| Compound | Space group | Case | Theory | Remark | Result | expt. |
|---|---|---|---|---|---|---|
| Bi2Sb4Se3Te6 | Cm, monoclinic | two-dimensional (2D) nanosheet, 1 layer | rVV10 | - | calculated energy band gap 0.66 eV | - |
| La2CrO6 | C2/c, monoclinic | fluorine atom occupying an oxygen lattice site (site 3 of 3), 1 in 24 | DD-r2SCANH | - | calculated widest DOS gap near the Fermi level EF 2.914 eV; calculated energy separation between the highest filled and lowest empty states 2.914 eV; net magnetic moment of the simulation cell (spin only) 1 μ_B; maximum local spin moment 0.868 μ_B | undoped La2CrO6 (C2/c): band gap 2.39 eV (powder, diffuse reflectance absorption edge) |
| Y6Au5Sn | Cmmm | neutral Y vacancy (next to 7 Au, 1 Sn and 6 Y), 36-atom cell, from the pure elements | r2SCAN | - | formation energy 1.47 eV | - |
| LaFe5Al7 | C2, monoclinic | ruthenium atom occupying an iron lattice site (next to 7 Al and 3 Fe), 1 in 10 | HSE06 | - | DOS within ~0.4 eV of EF 0.309 states/eV per atom; spin polarisation near the Fermi level -19.60 %; net magnetic moment of the simulation cell (spin only) 23.25 μ_B; maximum local spin moment 3.065 μ_B | - |
| CsFeGaF6 | P312, trigonal | - | r2SCAN+rVV10 | doubtful: it includes the strain energy of another functional's geometry | heat of formation -2.81 eV per atom | - |
| TiVFeCo | F-43m, cubic | - | PBEsol | without LO-TO splitting | maximum zone-center phonon frequency (no LO-TO splitting) 287 cm-1 | - |
| Sr2Pt3AgSn4 | P-4m2 | Pd substituting for Pt (4-fold site), 1 in 12 | r2SCAN+rVV10 | - | DOS within ~0.4 eV of EF 0.426 states/eV per atom | - |
| KMgAgS2 | P2/c, monoclinic | neutral antisite sulfur on the silver sublattice, 40-atom cell | LDA | - | net magnetic moment of the simulation cell (spin only) 1 μ_B; maximum local spin moment 0.216 μ_B | - |
| GeSb2Te4 | R-3m | P substituting for Te (next to 3 Ge and 3 Te), 1 in 16 | revTPSS | doubtful: it includes the strain energy of another functional's geometry | energy of substitution 0.80 eV | - |
| (001)-oriented CuIn4 surface | P4/nbm, tetragonal | 17.3 Å film | HSEsol | doubtful: it includes the strain energy of another functional's geometry | surface formation energy 0.54 J m-2 | - |
| Ba2CP2Br2 | C2/m, monoclinic | - | PET-MAD-S 1.6 (machine-learned potential) | - | elastic Debye temperature θD 165.1 K | - |
| ordered NiBr1.25Cl0.75 | P1, triclinic | - | r2SCAN+rVV10 | - | heat of formation -0.63 eV per atom | - |
| Cd4Zn2S5Te | P3m1, trigonal | neutral antisite cadmium on the zinc sublattice (next to 4 S), 36-atom cell | PBEsol+D3 | - | calculated energy separation between the highest filled and lowest empty states 0.193 eV | - |
| Sr2Ag4ZnAl3 | P-4m2, tetragonal | neutral vacant strontium site, 40-atom cell, from the pure elements | MACE-MPA-0 (machine-learned potential) | - | formation energy 2.82 eV | - |
| Hf2MoGa5 | I4/mmm, tetragonal | neutral vacant molybdenum site, 32-atom cell | r2SCAN | - | average outward breathing displacement of the defect's nearest neighbours 0.024 Å; greatest distance moved by any host atom 0.066 Å | - |
| Mg2InPN4 | Pmn21 | Hg substituting for In, 1 in 8 | PBEsol+D3 | doubtful: it includes the strain energy of another functional's geometry | energy of substitution 2.81 eV | - |
| K2MgCoH6 | P-3m1 | (11-20) surface, 8.6 Å film | r2SCAN | - | DOS within ~0.2 eV of EF 0.332 states/eV per atom | - |
| ilmenite nickel titanium trioxide | - | bismuth atom occupying a titanium lattice site, 1 in 8 | r2SCAN | not the ground state | a-axis length 5.093 Å; c-axis length 13.74 Å; doped-site bond distance d_avg, averaged over the 6 nearest neighbours 2.233 Å; ΔV/V (per-atom volumes) 2.875 % | - |
| Mn8Fe3NiAs4 | P-43m, cubic | - | r2SCAN | doubtful: it includes the strain energy of another functional's geometry | energy relative to the composition-weighted average of Mn2FeAs and Mn2NiAs in their F-43m forms 18.49 meV atom⁻¹ | - |
| La9AlSn2 | P4/mmm, tetragonal | bismuth atom occupying a tin lattice site, 1 in 4 | r2SCAN+D3(BJ)-ATM | - | DOS within ~0.4 eV of EF 1.148 states/eV per atom | - |
| (001)-oriented NbVMo3 surface | Cmcm, orthorhombic | 8.8 Å film | BEEF-vdW | doubtful: it includes the strain energy of another functional's geometry | surface formation energy 2.71 J m-2 | - |
| C54-titanium disilicide | - | magnesium atom occupying a titanium lattice site, 1 in 12 | HSE06 | - | DOS within ~0.4 eV of EF 0.293 states/eV per atom | - |
| HgAl2SnO6 | R-3, rhombohedral | - | PBEsol | - | total (electronic + ionic) dielectric constant 12.6 | - |
| SrAg3Ga9 | P-1, triclinic | neutral vacant gallium site (5-fold site), 26-atom cell, from the pure elements | r2SCAN-L | doubtful: it includes the strain energy of another functional's geometry | formation energy -0.01 eV | - |